DFT results

Within DFT-r2SCAN, AuPd$_3$W (No. 8) is found to have a mean bond length at the Pd site for 12-fold coordination of 2.790 angstrom and a mean bond length at the Au site for 12-fold coordination of 2.798 angstrom.

As measured, bulk MgTiO3 (geikielite, R-3) has a band gap of 3.7 eV. Within r2SCAN+rVV10, the (100) surface of MgTiO$_3$ (magnesium metatitanate) (No. 2) (15.1 Å thick layer) is found to have a calculated band gap of 3.99 eV.

Within AM05, Rb2KOCl (Cmcm) is found to have a m$_e$* of 0.39 m_0.

Within DFT-r2SCAN, a neutral Sn-on-Fe antisite (next to 8 Fe and 3 Sn) in Fe5Sn (P-3m1) (36-atom cell) (remark: doubtful) is found to have a net μ$_{spin}$ per cell of 73.33 Bohr magnetons.

Within PET-OMat-S (machine-learned potential), the NiTiMg(100) surface (No. 129) (4.5 Å thick layer) is found to have a surface energy of 1.62 J/m2.

Mercury incorporated on the thallium sublattice (site 1 of 4) in Tl$_4$SiS$_4$ (No. 9) (1-in-16 replacement) was studied in rMS-RPBEl, where its net μ$_{spin}$ per cell equals 1 Bohr magnetons and its maximum local spin moment equals 0.217 Bohr magnetons.

Silver incorporated on the mercury sublattice (site 1 of 3) in Hg$_5$BeTe$_6$ (No. 8) (1-in-15 replacement) was studied in DFT-PBEsol, where its substitutional energy equals 0.49 eV.

Within r2SCAN+D3(BJ)-ATM, a two-dimensional structure of ordered W$_{0.5}$Mo$_{0.5}$S$_{0.5}$Se$_{1.5}$ (No. 11) (4 layers thick) is found to have a hole effective mass (harmonic mean over directions) of 0.889 m_0.

Within DFT-HSE06, a (110) film of Ru4CuAl5 (about 9 Å thick ({310} on the underlying cubic axes), with Pt for the outermost Ru) is found to have a density of states within about 0.2 eV of the Fermi energy of 0.303 states/eV per atom.

As measured, Cu2GeS3 (Cc) has a band gap of 1.59 eV (exciton photoluminescence). monoclinic copper germanium sulphide was studied in DFT-HSE06, where its calculated band gap equals 1.42 eV.

Within DFT-HSE06, BiCa$_8$As$_3$O$_2$ (No. 38) (remark: doubtful: it includes the strain energy of another functional's geometry) is found to have a mixing energy relative to Ca$_4$Bi$_2$O and Ca$_4$As$_2$O in the I4/mmm structure of 10.98 meV/atom.

the Ba$_2$PN$_3$(110) surface (No. 63) (16.4 Å thick layer) was studied in DFT-HSE06, where its electron affinity equals 1.30 eV.

The (0001) surface of MgCu2Zn4 (R-3m) (12.4 Å film) was studied in PBEsol+D3(BJ), where its density of states within about 0.2 eV of the Fermi energy equals 0.303 states/eV per atom.

Ti6CO2 (Pnnm) was studied in DFT-r2SCAN, where its a-axis length equals 4.770 angstrom, its b-axis length equals 5.207 angstrom and its c-axis length equals 8.973 angstrom.

Within DFT-HSE06, Ti2Al (Pnma) is found to have a calculated band gap of 0.00 eV.

Within DFT-r2SCAN, InGa5Al2N2P6 (Cm) is found to have a mixing energy relative to Ga$_3$AlNP$_3$ and In$_3$AlNP$_3$ in the R3m structure of 28.22 meV/atom.

Within mBEEF, the (001) surface of SrHN (Cmcm) (13.6 Å film) is found to have a calculated direct band gap of 1.752 eV.

Within DFT-r2SCAN, a neutral titanium interstitial in Mo$_3$Ti$_5$N$_4$ (No. 25) (cell size N$_{atoms}$ = 24) is found to have a largest host-atom relaxation distance of 1.028 angstrom.

A neutral rhodium-on-indium antisite in Sn$_2$In$_3$RhSc$_3$ (No. 157) (cell size N$_{atoms}$ = 27) was studied in DFT (LDA), where its density of states within about 0.4 eV of the Fermi energy equals 0.458 states/eV per atom.

Within SevenNet-0 (machine-learned potential), antimony incorporated on the phosphorus sublattice in InNi$_5$P (No. 123) (1-in-4 replacement) is found to have a substitutional energy of 2.15 eV.

Co$_4$Ir$_3$ (No. 160) was studied in BEEF-vdW, where its density of states within about 0.2 eV of the Fermi energy equals 1.216 states/eV per atom, its degree of spin polarisation around E$_F$ equals -28.91 % and its maximum local spin moment equals 1.749 Bohr magnetons.

Within HSE06+D3(BJ), a neutral selenium interstitial in ordered In$_{0.625}$Ga$_{0.375}$Se$_{0.875}$S$_{0.125}$ (No. 1) (32-atom simulation cell, with respect to the elemental phases) (remark: doubtful: it includes the strain energy of another functional's geometry) is found to have a defect formation enthalpy ΔH$_f$ of 1.78 eV.

Within DFT-r2SCAN, a (11$\bar{2}$0) thin film of ZnAgHf (approximately 9 Å thick, with In on the outermost Ag sites) is found to have a density of states within about 0.2 eV of the Fermi energy of 0.533 states/eV per atom.

Pt substituting for Sn in 4H-SnS2 (P63mc) (1 in 8) was studied in DFT-r2SCAN (remark: doubtful: it includes the strain energy of another functional's geometry), where its substitutional energy equals 0.01 eV.

Within DFT-HSE06, CoAuS$_2$ (No. 166) is found to have a calculated band gap of 1.33 eV.

Within DFT-HSE06, the CuLi$_4$NBr$_2$(100) surface (No. 71) (9.1 Å thick layer) is found to have a calculated direct band gap of 0.769 eV.

Within DFT-r2SCAN, the ordered Nb$_2$W$_{0.5}$Mo$_{2.5}$(110) surface (No. 123) (6.8 Å thick layer) is found to have a surface energy of 2.96 J/m2.

Within LDA+SOC, ordered NpAs$_{0.75}$P$_{0.25}$ (No. 229) (remark: doubtful: it includes the strain energy of another functional's geometry) is found to have a mixing energy relative to NpAs and NpP in the Pm$\bar{3}$m structure of 13.06 meV/atom.

Within DFT (LDA), a neutral Ni vacancy in a sheet of NiTeS (36-atom cell) is found to have a calculated energy of the lowest unoccupied state relative to the highest occupied state of 0.000 eV.

Within DFT-PBEsol, CsH2N (P21/m) is found to have an average volume per atom of 17.1 Å³ per atom.

InAl$_2$Sn$_3$Ba$_6$ (No. 8) was studied in DFT-r2SCAN, where its average volume per atom equals 44.9 Å³ per atom.

AuPt$_3$La (No. 44) was studied in DFT-r2SCAN, where its average volume per atom equals 19.8 Å³ per atom.